Computed values

trigonal CoNi intermetallic (space group P-3m1) | EAM (force field) | atomic volume: 11.0 Å3/atom
tetragonal CsGeO (space group I4/mmm) | DFT (r2SCAN) | atomic volume: 31.5 Å3/atom
monoclinic As2La4NbTe (space group P2/m) | HSE12 | atomic volume: 30.8 Å3/atom
rhombohedral magnesium vanadium hydride MgVH6 (space group R-3m) | DFT (r2SCAN) | atomic volume: 7.3 Å3/atom
orthorhombic LaCoPb2 intermetallic (space group Cmcm) | DFT-PBEsol | atomic volume: 24.5 Å3/atom
hexagonal Sc3Rh2Ag3 intermetallic (space group P-62m) | DFT (LDA) | atomic volume: 17.1 Å3/atom
Ca2TeF2 (space group P-3m1) | DFT (LDA) | atomic volume: 19.3 Å3/atom
tetragonal calcium copper vanadium sulfide CaCu2VS4 (space group I-42m), pressurized to 3 GPa | PET-OMat-S (machine-learned potential) | atomic volume: 19.7 Å3/atom
tetragonal Ta5Cu intermetallic (space group P4/mmm) | DFT (r2SCAN) | atomic volume: 17.0 Å3/atom
hexagonal ScNi3Ga2 intermetallic (space group P63/mmc) | DFT-PBEsol | atomic volume: 13.2 Å3/atom
Sc3InGaN5 (space group Imm2), -1.5% biaxial strain in the (001) plane | DFT (r2SCAN) | atomic volume: 11.1 Å3/atom
rhombohedral Ge2Si7Sn5 (space group R3m), pressurized to 2 GPa | DFT (r2SCAN) | atomic volume: 24.8 Å3/atom
tetragonal hafnium manganese arsenide HfMn2As2 (space group I4/mmm), (110) in-plane biaxial strain of +1% | DFT (r2SCAN) | atomic volume: 14.9 Å3/atom
orthorhombic Y2Ir2Co intermetallic (space group Immm), pressurized to 15 GPa | DFT-PBEsol | atomic volume: 17.2 Å3/atom
tetragonal Y2CoPt intermetallic (space group P4/mmm) | hybrid DFT (HSE06) | atomic volume: 20.8 Å3/atom
tetragonal Ge2Pb3Sn (space group I-4m2) | PET-MAD-S 1.6 (machine-learned potential) | atomic volume: 33.9 Å3/atom
LaCoSb (space group I41md) | hybrid DFT (HSE06) (remark: doubtful: it relaxed to a cell whose proportions differ from the given one's by over 8%) | atomic volume: 23.3 Å3/atom
Li2Au2SeS (space group C2/m), -0.5% biaxial strain in the (010) plane | PET-MAD-S 1.6 (machine-learned potential) | atomic volume: 23.5 Å3/atom
monoclinic tin molybdenum selenide SnMoSe4 (space group Cm), pressurized to 4 GPa | r²SCAN+rVV10 | atomic volume: 21.6 Å3/atom
Mg3Hg4STe6 (space group R3m) | DFT-PBEsol | atomic volume: 32.5 Å3/atom
tetragonal calcium magnesium zinc silicide CaMgZnSi2 (space group I-4m2) | DFT-PBEsol | atomic volume: 19.1 Å3/atom
C6H2F4 (space group P21/c), at 4 GPa | HSE06+D3(BJ) | atomic volume: 9.4 Å3/atom [experiment: C6H2F4 (P21/c) at ambient pressure: volume 11.81 Å³/atom (173 K, diffraction)]
tetragonal Ti5WZn2 intermetallic (space group I4/mmm) | DFT (LDA) | atomic volume: 14.9 Å3/atom
ScPtCoCu (space group Pmmm) | rMS-RPBEl | atomic volume: 14.2 Å3/atom
monoclinic Ag2CdGeS3Se (space group Cm) | hybrid DFT (HSE06) | atomic volume: 24.0 Å3/atom
hexagonal C2NbSi (space group P63mc) | PET-OMAD-S (machine-learned potential) | atomic volume: 12.2 Å3/atom
Pb2AgCuS2F2 (space group P-4m2) | PET-MAD-S 1.6 (machine-learned potential) | atomic volume: 18.2 Å3/atom
hexagonal Ba3Mg3In2Ga intermetallic (space group P-62m) | DFT (LDA) | atomic volume: 30.0 Å3/atom
triclinic AsIn3Te4Zn (space group P1), P1-ordered, unlike-pair fraction 39% | hybrid DFT (HSE06) | atomic volume: 33.0 Å3/atom
monoclinic C4H7I2NTe2 (space group Cc) | SevenNet-l3i5 (machine-learned potential) | atomic volume: 19.7 Å3/atom
rhombohedral Ge2O7Pb3 (space group R-3c) | SevenNet-0 (machine-learned potential) | atomic volume: 18.5 Å3/atom
monoclinic indium zirconium tin nitride InZr4SnN4 (space group Cm) | DFT-PBEsol | atomic volume: 15.7 Å3/atom